First-principles data

Task: estimate the HSE06+SOC result for orthorhombic MgNb₂O₄ (space group Pbcm, no. 57).
Answer: Seebeck coefficient S (undoped, DOS scattering, 900 K) 1029 uV/K

Task: estimate the r2SCAN meta-GGA result for tetragonal BiMg₂Pt (space group P4/mmm, no. 123).
Answer: V_zz(Pt) 9.73 ×10²¹ V/m² and η_Q(Pt) 0.00

Q: What does r2SCAN meta-GGA give for the 197Au Mössbauer spectrum of Au6Zn8Sn (space group R-3)?
A: The gold quadrupole splitting Δ is -1.14 mm/s, the V_zz(Au) is -10.2 ×10²¹ V/m² and the η_Q(Au) is 0.59.

Task: estimate the HSE06+SOC result for Si0.90625Sn0.09375/Ge on Si0.25Ge0.75(001) (remark: the electron barrier from the first layer into the second missed its lab check).
Answer: theoretical E_g(Si₀.₉₀₆₂₅Sn₀.₀₉₃₇₅) 0.804 eV

Task: estimate the r²SCAN+SOC result for orthorhombic MgMnS₄Zr (space group Imma, no. 74).
Answer: μ_orb of Mn (spins ∥ c) 0.004 Bohr magnetons and Mn orbital moment for magnetization along the b axis 0.004 Bohr magnetons

Task: estimate the r²SCAN+SOC result for orthorhombic B₆Rh₈Sr₃ (space group Fmmm, no. 69) (remark: The undoped crystal's own electrons and holes change the coefficient by 10 μV/K or more up to 10²¹ per cm³ at 300 K, up to 10²¹ at 600 K and up to 10²¹ at 900 K, and the second set's often at heavier doping and lower temperature too. Those values, of which some even have their sign reversed, hang on the overlap, and on giving electrons and holes the same relaxation time. r2SCAN can close a real gap).
Answer: Seebeck coefficient S (undoped, DOS scattering, 300 K) -3 uV/K

Q: What does r²SCAN+SOC give for orthorhombic GdI₃·9H₂O (space group Pmmn, no. 59)?
A: The Gd orbital moment for magnetization along the b axis is 0.013 Bohr magnetons and the μ_orb of Gd (spins ∥ c) is 0.013 Bohr magnetons.

Task: estimate the G₀W₀@r²SCAN result for cubic AgI (silver iodide) (space group F4̄3m, no. 216) (using the r2SCAN-rVV10 relaxed structure).
Answer: theoretical electronic band gap 3.11 eV
Experimentally, AgI (F-43m) has a band gap of 2.8 eV (zincblende).

Q: What does r²SCAN+SOC give for cubic MnSe₈Ta₄ (space group F4̄3m, no. 216)?
A: The μ_orb of Mn (spins ∥ c) is 0.012 Bohr magnetons and the orbital magnetic moment of manganese with spins along the a axis is 0.013 Bohr magnetons.

Q: What does r2SCAN meta-GGA give for tetragonal CoFeHf₂In₂Ir₂ (space group P4̄m2, no. 115)?
A: The n(Ir 5d) per atom summed over filled states is 8.0, the centroid of the occupied Ir 5d PDOS (E_F = 0) is -2.96 eV, the n(In 5s) per atom summed over filled states is 1.1, the centroid of the occupied In 5s PDOS (E_F = 0) is -6.96 eV, the n(In 5p) per atom summed over filled states is 2.5 and the centroid of the occupied In 5p PDOS (E_F = 0) is -3.54 eV.

Q: What does r2SCAN meta-GGA give for hexagonal Sc₂(SeO₃)₃ (scandium selenite) (space group P6₃/m, no. 176) (T = 300 K)?
A: The median phonon scattering time for heat-carrying modes in the direction of poorest heat conduction is 9.5 ps.

Task: estimate the r²SCAN with HSE06 band edges result for a film of Mo on ZnTe(001) (remark: this method failed a lab check: a barrier's change between two contacts on one III–V crystal; this method failed a lab check: a barrier's change between two nitrides or other such compounds on Si or Ge).
Answer: n-type Schottky barrier 1.41 eV and p-type Schottky barrier 0.55 eV

Q: What does r2SCAN meta-GGA give for tetragonal Ir₄La₂NiP₃ (space group P4̄m2, no. 115)?
A: The η_Q(La) is 0.14.

Q: What does r2SCAN meta-GGA give for monoclinic AuIn₂Sr₈ (space group C2/m, no. 12)?
A: The Sr 4d projected DOS at the Fermi level (states/eV per Sr atom) is 0.51, the Au 5d projected DOS at the Fermi level (states/eV per Au atom) is 0.023, the In 5s projected DOS at the Fermi level (states/eV per In atom) is 0.013 and the In 5p projected DOS at the Fermi level (states/eV per In atom) is 0.71.

Task: estimate the r²SCAN+SOC result for tetragonal AlCu₂MnTe₄ (space group I4̄2m, no. 121).
Answer: μ_orb of Mn (spins ∥ c) 0.042 Bohr magnetons, μ_orb of Te (spins ∥ c) 0.020 Bohr magnetons, orbital magnetic moment of manganese with spins along the a axis 0.034 Bohr magnetons and orbital magnetic moment of tellurium with spins along the a axis 0.021 Bohr magnetons

Q: What does r²SCAN+U shifted to the HSE06 gap give for triclinic Cr₄F₉O₃ (space group P1, no. 1)?
A: The refractive index at a wavelength of 589 nm is 1.92.

Task: estimate the r²SCAN+SOC result for holes in Sn2S3 (space group P21/m) (remark: The undoped crystal's own electrons and holes change the coefficient by 10 μV/K or more up to 10¹⁸ per cm³ at 600 K and up to 10¹⁹ at 900 K, and the second set's often at heavier doping and lower temperature too. Those values, of which some even have their sign reversed, hang on the gap, and on giving electrons and holes the same relaxation time. r2SCAN usually makes a gap too narrow. HSE06 gives these bands a gap of 0.95 eV).
Answer: thermopower S with 1e+18 carriers/cm³ at 900 K -24 uV/K

Q: What does r²SCAN with HSE06 band edges give for interstitial H in CdO (space group Fm-3m) (in the growth that favours it most)?
A: The E_form (E_F at midgap) is -0.26 eV.

Task: estimate the rVV10 result for cubic Na (sodium) (space group Im3̄m, no. 229).
Answer: incompressibility 9 GPa
In the lab, it shows a bulk modulus of 6.8 GPa (experimental value quoted from Kittel's table).

Task: estimate the DD-RSH-CAM result for interstitial H in SrGa2As2 (space group P2/m).
Answer: (+/-) defect level above the top of the valence band 0.26 eV and (+/-) defect level below the bottom of the conduction band 0.62 eV

Task: estimate the HSE06+SOC result for the interface of Ga₀.₈₁₂₅In₀.₁₈₇₅N with Ga₀.₉₃₇₅Al₀.₀₆₂₅N grown on ZnO(0001) (remark: this method failed a lab check: barrier for holes).
Answer: VBO (Ga0.8125In0.1875N relative to Ga0.9375Al0.0625N) 0.139 eV

Task: estimate the r2SCAN meta-GGA result for monoclinic CCaLa (space group C2/m, no. 12).
Answer: Fermi-level density of states 0.64 per eV per atom and unrenormalized Sommerfeld coefficient γ_0 4.53 mJ/(mol K²)

Task: estimate the r²SCAN+SOC result for orthorhombic CrLaSi₂ (space group Cmcm, no. 63).
Answer: magnetocrystalline anisotropy constant 0.12 MJ/m³ and E_MCA 0.059 meV per magnetic atom

Q: What does r2SCAN meta-GGA give for an a-Al₀.₇Y₀.₃O₁.₅/4H-SiC stack (remark: a learned potential made the glass)?
A: The insulator density is 3.710 g/cm³ and the gate dielectric optical permittivity ε_opt is 3.046.

Q: What does r²SCAN+SOC give for rhombohedral GdLiS₂ (space group R3̄m, no. 166)?
A: The μ_orb of Gd (spins ∥ c) is 0.018 Bohr magnetons and the orbital magnetic moment of gadolinium with spins along the a axis is 0.017 Bohr magnetons.

Task: estimate the r2SCAN meta-GGA result for a film of IrSn₂ on InAlAs₂(001).
Answer: interfacial energy σ 0.90 J/m^2

Task: estimate the HSE06+SOC result for MgS0.9375Se0.0625/In0.4375Al0.5625P on GaAs(110) (remark: this method failed a lab check: barrier for electrons).
Answer: CBO (In₀.₄₃₇₅Al₀.₅₆₂₅P relative to MgS₀.₉₃₇₅Se₀.₀₆₂₅) -0.293 eV

Q: What does r²SCAN+rVV10 with HSE06 band edges give for a tetragonal BaSrTi₂O₆(110) [perovskite (100)]/orthorhombic Rb₂Se₃(010) stack?
A: The VBO (BaSrTi₂O₆ relative to Rb₂Se₃) is -1.71 eV and the CBO (BaSrTi₂O₆ relative to Rb₂Se₃) is 0.05 eV.

Task: estimate the HSE06+SOC result for Ge2As2Se5 (space group P-3m1).
Answer: intrinsic Seebeck coefficient at 300 K -75 uV/K, intrinsic Seebeck coefficient at 600 K 7 uV/K and intrinsic Seebeck coefficient at 900 K -7 uV/K

Q: What does r2SCAN meta-GGA give for La3AgSiS7 (space group P63)?
A: The polaron effective mass m_p* (holes) is 2.7 m_0.

Task: estimate the HSE06 hybrid DFT result for a Se interstitial (Seᵢ) in monoclinic ordered ZrSe₀.₅S₁.₅ (space group C2/m, no. 12) (remark: further charges may be stable).
Answer: (0/2-) defect level above the top of the valence band 1.18 eV and (0/2-) defect level below the bottom of the conduction band 0.16 eV

Task: estimate the r2SCAN meta-GGA result for BaAg2SiSeS3 (space group P1).
Answer: 1D u_rms(Ag) at 298 K 0.178 Å, 1D u_rms(Ba) at 298 K 0.118 Å, 1D u_rms(Si) at 298 K 0.098 Å, 1D u_rms(Se) at 298 K 0.111 Å and 1D u_rms(S) at 298 K 0.114 Å